r2SCAN+D4 gives Ga substituting for Si in Ba2SiS4 in P21/m (1 in 4) a largest atomic spin magnetic moment of 0.281 Bohr magnetons.
SG4 gives a CaAuAgIn(1 1 0) slab in F-43m (4.9 Å slab) a surface energy σ of 0.72 J/m².
PBEsol+DMFT gives BaLaFeO4 in I4mm a largest paramagnetic-state d-shell local moment at long times of 4.630 Bohr magnetons and a largest instantaneous d-electron local moment of 4.664 Bohr magnetons.
PBEsol+SOC gives TaW2ReSe8 in Pmm2 a magnetic moment per atom of 0.00 μB per atom.
GGA-PBEsol predicts that a Cs2BaSn2S4(0 1 0) slab in C2/m (6.2 Å slab) has a CBM depth below vacuum of 2.42 eV.
HSEsol gives a freestanding sheet of PdSeICl in P-1 (N = 2 layers) (remark: doubtful: the cells may differ in a second way, such as a distortion that only some of them made, so their differences needn't come from the stated change) a computed minimum direct energy gap of 1.841 eV.
HSE gives Ag2GaBS4 in C2 a V/N of 18.8 Å³/atom.
r²SCAN gives neutral antisite titanium on the aluminum sublattice (Ti_Al) in HfTi5AlC3 in R3m (40-atom supercell, referenced to the pure elements) an E_form of 1.33 eV.
GGA-PBEsol predicts that InAuZrTe3 in P2_1/m has a G_VRH of 16.86 GPa, a VRH Young's modulus of 43.46 GPa, a Poisson's ratio (Voigt–Reuss–Hill average) of 0.289, a longitudinal acoustic velocity (polycrystalline average) of 2.683 km/s, a speed of sound (shear waves, polycrystal) of 1.462 km/s and an elastic Debye temperature θ_D of 160.7 K.
LDA gives a freestanding sheet of Hf2SnSe5Te in Cm (thickness 1 layer) (remark: doubtful) an E_vac − E_VBM of 5.67 eV.
MACE-MPA-0 (machine-learned potential) gives CrIr3Ru2 in Amm2 a G_VRH of 200.0 GPa, a VRH Young's modulus of 506.5 GPa, a highest Gamma-point phonon wavenumber of the calculated cell of 269.2 cm⁻¹, a mixing energy relative to CrRu5 and CrIr5 in the Amm2 structure of -69.21 meV per atom, a Poisson's ratio (Voigt–Reuss–Hill average) of 0.266 and a longitudinal acoustic velocity (polycrystalline average) of 6.151 km/s.
rVV10 gives ZrTi2SnSe8 in C2/m a ΔE_f of -0.89 eV/atom.
r²SCAN gives ordered Sr0.5Ca0.5Se2 in P4/nbm a V/N of 26.2 Å³/atom.
r²SCAN gives a neutral H interstitial in MgCdZn4Te6 in P1 (36-atom cell) a maximum displacement of a host atom from its unrelaxed position of 0.574 angstrom.
r²SCAN gives Tl2HfBr2I4 in C2/m a ΔE_f of -1.24 eV/atom.
HISS gives an ordered Cd0.2Zn0.8S0.8Se0.2(1 0 0) slab in I-4m2 (5.8 Å slab) an E_vac − E_VBM of 6.69 eV.
r²SCAN gives LaYMg5Cd in P4/mmm an elastic tensor component C33 of 64.87 GPa, an elastic tensor component C44 of 38.96 GPa, a mixing energy relative to LaYCd6 and LaYMg6 in the P4/mmm structure of 10.81 meV per atom, a Poisson's ratio (Voigt–Reuss–Hill average) of 0.226, a longitudinal acoustic velocity (polycrystalline average) of 4.539 km/s and a speed of sound (shear waves, polycrystal) of 2.700 km/s.
r²SCAN gives a film, in (0001) orientation, of Ca3Mg4Y2 (film thickness ~10 Å, plane indexed on the ordered lattice, Sr replacing the outermost Ca atoms) a DOS within ~0.2 eV of E_F of 1.008 states/eV per atom.
r2SCAN+SOC gives a neutral carbon vacancy (V_C) in ScTi2InC in P4/mmm (cell size N_atoms = 30) a DOS within ~0.4 eV of E_F of 0.799 states/eV per atom.
r²SCAN predicts that the (010) surface of Y5ZrSb6 in C2/m (12.8 Å film) has a DOS within ~0.2 eV of E_F of 0.306 states/eV per atom.
GAM predicts that a tin dopant on an antimony site (Sn_Sb) (site 2 of 2) in SbS2 in C2/m (1/12 substitution) (remark: doubtful: it includes the strain energy of another functional's geometry) has a substitution energy of 0.34 eV.
When Ga0.4Al0.6N (alloy, wurtzite, P63mc) is measured, the band gap is 4.72 eV (film, 295 K, optical transmission). r²SCAN gives an oxygen dopant on a nitrogen site (O_N) (site 2 of 3) in ordered Ga0.4Al0.6N in C2/m (1/20 substitution) a computed largest energy gap near the Fermi level of 3.015 eV and a computed HOMO-LUMO energy gap ΔE_HL of 0.000 eV.
HSE gives a selenium dopant on a sulfur site (Se_S) (site 3 of 3) in cadmium monosulfide (CdS) in R3m (1/12 substitution) (remark: doubtful: it includes the strain energy of another functional's geometry) a substitution energy of 0.08 eV.
r2SCAN+SOC gives a bismuth dopant on a tellurium site (Bi_Te) in stannite-type Cu2CdGeTe4 (1/16 substitution) (remark: doubtful: it includes the strain energy of another functional's geometry) a substitution energy of 1.09 eV.
GGA-PBEsol predicts that ordered Mg1.5Zn0.5GaPN4 in P1 has a static k value of 9.4.
MACE-MPA-0 (machine-learned potential) gives MgAgCu2 in I-4m2 a compression modulus of 85 GPa.
HSE03 predicts that ordered Mg0.2Cd0.8Te in R3m has a computed largest energy gap near the Fermi level of 1.569 eV and a computed HOMO-LUMO energy gap ΔE_HL of 1.569 eV.
r²SCAN predicts that a neutral calcium self-interstitial (Ca_i) in Ca2Pt4GaSn3 in P-4m2 (cell size N_atoms = 30) has a DOS within ~0.4 eV of E_F of 0.387 states/eV per atom.
LDA predicts that a film, in (10-10) orientation, of MgNi2In (slab thickness of about 11 Å, surface indexed in the ordered cell) has a DOS within ~0.2 eV of E_F of 0.704 states/eV per atom.
HSEsol predicts that a KHSe3(0 0 1) slab in P-1 (12.6 Å slab) has an E_vac − E_VBM of 5.40 eV.
HISS predicts that the (11-20) surface of AuSn2Sb in R-3m (4.2 Å film) (remark: doubtful: it includes the strain energy of another functional's geometry) has a surface energy σ of 0.41 J/m².
r²SCAN predicts that a neutral gallium vacancy (V_Ga) (site 1 of 2) in Zn3Ga2Ge3N8 in P-4 (32-atom supercell, referenced to the pure elements) has an E_form of 7.42 eV.